First-principles data

Task: estimate the r2SCAN+rVV10+SOC result for tetragonal Ag₅Cu₄ (space group I4/mmm).
Answer: ΔH_f 0.12 eV/atom

Q: What does SevenNet-0+D3(BJ) (machine-learned potential) give for rhombohedral ZnSe₂C₂O₆F₆ (space group R3̄)?
A: The ΔH_f is -1.11 eV/atom.

Task: estimate the r2SCAN+SOC result for tetragonal CaAu₂GaAl (space group I4̄m2).
Answer: ΔH_f -0.66 eV/atom

Q: What does r²SCAN give for monoclinic NaAuPbSe₂ (space group P2/c)?
A: The ΔH_f is -0.69 eV/atom.

Task: estimate the PBEsol result for Ni2CuAl (space group I-4m2).
Answer: ΔH_f -0.34 eV/atom
Measurements on Ni2CuAl (alloy, Pm-3m) find a formation enthalpy of -155.6 kJ/mol (high-temperature direct reaction calorimetry).

Q: What does r2SCAN+SOC give for tetragonal Sr₄Ir₄CdInSi₂ (space group I4mm)?
A: The ΔH_f is -0.54 eV/atom.

Q: What does HSE06 give for MgCuZn2Se4 (space group I-42m)?
A: The ΔH_f is -0.74 eV/atom.

Q: What does r²SCAN give for monoclinic Sr₄BrCl₇ (space group Pm)?
A: The ΔH_f is -2.80 eV/atom.

Q: What does MACE-MPA-0 (machine-learned potential) give for rhombohedral Au₂ZnSb (space group R3m)?
A: The ΔH_f is -0.08 eV/atom.

Q: What does PET-OMAD-S (machine-learned potential) give for orthorhombic Ba₃Y (space group Pmm2)?
A: The ΔH_f is 0.17 eV/atom.

Q: What does optB88-vdW give for tetragonal CuGa₃As₂Te₂ (space group P4̄m2) (remark: doubtful: it includes the strain energy of another functional's geometry)?
A: The ΔH_f is -0.28 eV/atom.

Q: What does PET-OMAD-S (machine-learned potential) give for tetragonal BaCaMgAu₂ (space group I4̄m2)?
A: The ΔH_f is -0.58 eV/atom.

Q: What does r²SCAN give for Y2Pt3PdSi2 (space group P3m1)?
A: The ΔH_f is -1.10 eV/atom.

Q: What does SCAN give for tetragonal Sc₃InAlN₅ (space group I4mm)?
A: The ΔH_f is -1.51 eV/atom.

Q: What does PBEsol give for Y2HfTi3Ir4 (space group C222)?
A: The ΔH_f is -0.76 eV/atom.

Q: What does SevenNet-l3i5 (machine-learned potential) give for tetragonal AlGa₂PAs₂ (space group I4̄m2)?
A: The ΔH_f is -0.43 eV/atom.

Q: What does LDA give for rhombohedral ScBiAl₂O₆ (space group R3)?
A: The ΔH_f is -3.02 eV/atom.

Q: What does PBEsol give for monoclinic Cs₃KAg₂As₂ (space group Pm)?
A: The ΔH_f is -0.36 eV/atom.

Q: What does PET-OMat-S (machine-learned potential) give for MgY2GeN4 (space group I-42m)?
A: The ΔH_f is -0.96 eV/atom.

Task: estimate the LDA result for rhombohedral In₄Te₂SeS (space group R3m).
Answer: ΔH_f -0.38 eV/atom

Q: What does SevenNet-0+D3(BJ) (machine-learned potential) give for Cd4HgS3Te2 (space group R3m)?
A: The ΔH_f is -0.43 eV/atom.

Q: What does r²SCAN give for Al6As5Sb (space group Pmm2)?
A: The ΔH_f is -0.55 eV/atom.

Q: What does PBEsol give for orthorhombic InAl₄As₃Bi₂ (space group Imm2)?
A: The ΔH_f is -0.13 eV/atom.

Task: estimate the PET-MAD-S 1.6 (machine-learned potential) result for cubic Ga₅AgS₈ (space group F4̄3m).
Answer: ΔH_f -0.67 eV/atom

Q: What does AM05 give for LaPt4Zn2 (space group I4/mmm) (remark: doubtful: it includes the strain energy of another functional's geometry)?
A: The ΔH_f is -0.63 eV/atom.

Q: What does TM give for MgGe2O5 (space group Cmcm) (remark: doubtful: the cell isn't fully relaxed)?
A: The ΔH_f is -2.02 eV/atom.

Q: What does r²SCAN give for hexagonal WZrC₂ (space group P6̄)?
A: The ΔH_f is -0.07 eV/atom.

Task: estimate the PET-OMat-S (machine-learned potential) result for rhombohedral PtCu₃ (space group R3̄m).
Answer: ΔH_f -0.07 eV/atom
Experiment gives PtCu3 (Pm-3m) a formation enthalpy of -43.19 kJ/mol (powder, direct synthesis calorimetry).

Task: estimate the MS1 result for tetragonal Ta₃TiRh₄ (space group I4/mmm).
Answer: ΔH_f -0.58 eV/atom

Q: What does r²SCAN give for triclinic Cd₂SnPbPSb₃ (space group P1)?
A: The ΔH_f is -0.04 eV/atom.

Q: What does r²SCAN give for CaLa2TiO6 (space group C2/m)?
A: The ΔH_f is -3.56 eV/atom.

Q: What does WC give for TaNbPt8 (space group P4/m) (remark: doubtful: it includes the strain energy of another functional's geometry)?
A: The ΔH_f is -0.55 eV/atom.